Calculations on rock-salt lithium chloride with GW (G₀W₀@LDA) yield a calculated minimum direct energy gap of 8.959 eV. As measured, it has a band gap of 9.5 eV (approximate, exciton absorption not clearly separated, optical absorption).
With LDA, we obtain for ferroelectric orthorhombic zirconia (-1% (001) biaxial strain) a calculated minimum direct energy gap of 3.866 eV. As measured, unstrained ZrO2 (monoclinic, P21/c) has a smallest direct gap of 5.3 eV (electron energy loss spectroscopy).
Calculations on h-boron nitride (No. 194) (-0.5% (0001) biaxial strain) with LDA (VWN) yield a calculated minimum direct energy gap of 3.434 eV. In experiments on BN (hexagonal (h-BN), P63/mmc), the smallest direct gap is 6.45 eV (film, doped, 300 K, photocurrent excitation spectroscopy).
With revPBE+D3(BJ), we obtain for ZnSnO2 (No. 99) a calculated minimum direct energy gap of 1.858 eV.